Crystal & Space group & Case & Theory & Remark & Result & lab value \\
\hline
WO3 & Cmcm & - & r2SCAN+rVV10 & - & min ω$_{opt}$(Γ) 72 cm^-1; highest Γ-point phonon frequency including LO–TO splitting 1020 cm^-1; average polar-mode frequency ⟨ω⟩ 115 cm^-1 & - \\
Na6PbO5 & I4mm & - & DFT-r2SCAN & - & volume per atom 13.7 Å3/atom & volume = 13.72 Å³/atom (diffraction) \\
lithium tetrachloroiodate (LiICl$_4$) & P$\bar{1}$ & - & r2SCAN+D4 & - & E$_f$ -0.88 eV per atom & - \\
PdAu$_2$Zn & P4/mmm & - & DFT-r2SCAN & - & net magnetic moment μ 0.00 μ_B/atom & - \\
LiFeSe2 & I-42d & - & DFT-r2SCAN & - & electron effective mass for density of states calculations 1.89 m_0; minimum directional electron effective mass 1.79 m_0; m*$_e$ along the heaviest axis 2.46 m_0; interband spacing to the next-higher band at the electron band edge 0.30 eV; hole DOS mass 1.82 m_0; minimum eigenvalue of the hole effective-mass tensor 0.98 m_0 & - \\
Ba$_3$ZrO$_5$ & Amm2 & - & DFT-HSE06 & - & calculated band gap 4.17 eV & - \\
Th$_2$Cd$_{17}$ & R$\bar{3}$m & - & DFT-r2SCAN & - & density ρ 9.30 g/cm^3; energy above the convex hull of competing phases 19 meV atom⁻¹; cohesive energy (E$_{coh}$) 1.69 eV per atom; DOS at the Fermi level 0.27 per eV per atom & - \\
TaRu3C & Pm-3m & (100) surface & DFT-PBEsol & - & surface energy σ 2.20 J/m² & - \\
Li3AlF6 & R-3c & - & r2SCAN+rVV10 & - & volume per atom 11.6 Å3/atom & - \\
Bi$_2$PoTe$_2$ & R$\bar{3}$m & - & rev-vdW-DF2 & - & volume per atom 35.6 Å3/atom & - \\
rock-salt scandium monosulfide & - & - & PBEsol, quasi-harmonic to first order & - & direction-averaged linear CTE at room temperature from PBEsol 12.5 ppm/K; average linear thermal expansion coefficient from 300 to 1000 K calculated with PBEsol 13.7 ppm/K; average Grüneisen parameter at room temperature (PBEsol) 1.83; (∂P/∂T)_V at room temperature from PBEsol 4.02 MPa/K & - \\
β-hafnium molybdate & C2/c & - & DFT-r2SCAN & without LO-TO splitting & top zone-centre optical mode 1026 cm^-1 & - \\
CaMgSi$_2$P$_4$ & C2 & - & r2SCAN+rVV10 & - & E$_f$ -0.61 eV per atom & - \\
LiSrAs & Pnma & - & r2SCAN+rVV10 & - & electron effective mass for density of states calculations 0.66 m_0; minimum directional electron effective mass 0.23 m_0; m*$_e$ along the heaviest axis 1.32 m_0; interband spacing to the next-higher band at the electron band edge 0.47 eV; hole DOS mass 0.55 m_0; minimum eigenvalue of the hole effective-mass tensor 0.27 m_0 & - \\
Rb$_6$W$_2$MoO$_{12}$ & C2/m & - & DFT-r2SCAN & - & min ω$_{opt}$(Γ) 13 cm^-1; highest Γ-point phonon frequency including LO–TO splitting 938 cm^-1 & - \\
MnP-type platinum monogermanide & - & - & DFT-r2SCAN & - & volume per atom 16.4 Å3/atom & volume = 16.08 Å³/atom (diffraction) \\
Ti$_5$Al$_2$C$_2$N & R$\bar{3}$m & - & DFT-r2SCAN & - & calculated band gap 0.00 eV & - \\
La$_2$GeI$_2$ & R$\bar{3}$m & - & HSE06+D3 & - & calculated band gap 0.62 eV & - \\
MgHfBi & P4/nmm & - & PBEsol with the coupling to phonons & - & electronic specific heat coefficient γ 1.89 mJ/(mol K²) & - \\
Cu$_3$VSe$_2$S$_2$ & Cmm2 & - & DFT-r2SCAN & - & effective hole mass m$_h$* along the direction of largest mass 0.851 m_0; splitting between the top two valence bands at the VBM 0.03 eV; n-type Fermi surface complexity factor N$_v$*K* 2.2 & - \\
potassium arsenide (K$_3$As) & P6$_3$/mmc & - & DFT-HSE06 & - & calculated band gap 0.72 eV & - \\
KNbS$_2$ & P6$_3$/mmc & - & DFT-r2SCAN & - & volume per atom 20.2 Å3/atom & volume = 19.65 Å³/atom (diffraction) \\
MgIn2SiP4 & I-42m & - & DFT-r2SCAN & - & electronic dielectric permittivity ε$_{el}$ (r2SCAN meta-GGA) 8.62 & - \\
HgIn & P4/mmm & - & DFT-PBE & - & density ρ 9.78 g/cm^3; energy above the convex hull of competing phases -1 meV atom⁻¹; cohesive energy (E$_{coh}$) 1.25 eV per atom; DOS at the Fermi level 0.48 per eV per atom & - \\
LuAgSe$_2$ & P$\bar{4}$2$_1$m & gap: HSE06, wavelength: 589, thickness: 500 & DFT-r2SCAN & - & calculated Kane energy E$_P$ of the lowest direct interband transition 0.00 eV & - \\
L12 AgAu3 & Pm-3m & - & DFT-PBEsol & - & ω$_{ln}$ 9.5 meV; electron–phonon coupling constant times mean square phonon energy 20 meV² & - \\
SbTeO$_3$F & P2$_1$ & - & a learned potential, harmonic, on a structure that the potential relaxed and DFT didn't & - & frequency of the softest zone-centre optic mode with a machine-learning interatomic potential (negative when imaginary) 66 cm^-1; maximum phonon frequency at Γ from a machine-learned interatomic potential (no NAC) 809 cm^-1; MLIP-predicted frequency of the softest cell-doubling mode (negative for an unstable mode) 36 cm^-1; MLIP minimum phonon frequency ω$_{min}$ (negative if imaginary, otherwise 0) 0 cm^-1; phonon ω$_{max}$ (MLIP) 860 cm^-1; ⟨ω$_{ph}$⟩ (ML potential) 312 cm^-1 & - \\
PtCuSi & Pnma & - & DFT-r2SCAN & - & density ρ 11.04 g/cm^3; energy above the convex hull of competing phases 69 meV atom⁻¹; DOS at the Fermi level 0.28 per eV per atom & - \\
rhombohedral KAsF6 & R-3 & - & DFT-r2SCAN & - & E$_f$ -2.63 eV per atom & - \\
NaSrLaI$_6$ & P$\bar{3}$1c & temperature: 300 & Boltzmann equation in PET-MAD, on a structure that the potential relaxed and DFT didn't & - & proportion of lattice thermal conductivity due to interband phonon tunnelling at room temperature (Boltzmann transport, machine-learned interatomic potential) 37 %; relative weight of the four-phonon channel in the scattering of phonons that carry heat, from MLIP-based Boltzmann transport at room temperature 21 %; cutoff MFP giving half of the total lattice thermal conductivity at room temperature by the BTE with a machine-learned force field 10.6 nm & - \\
HfBi & P4/nmm & - & DFT-PBEsol & - & net magnetic moment μ 0.00 μ_B/atom & - \\
ThZr$_3$Se$_6$ & C2/m & - & r2SCAN+rVV10 & - & free-carrier plasma frequency along the direction where it is highest 4.21 eV; intermediate-to-minimum plasma frequency ratio 2.3 & - \\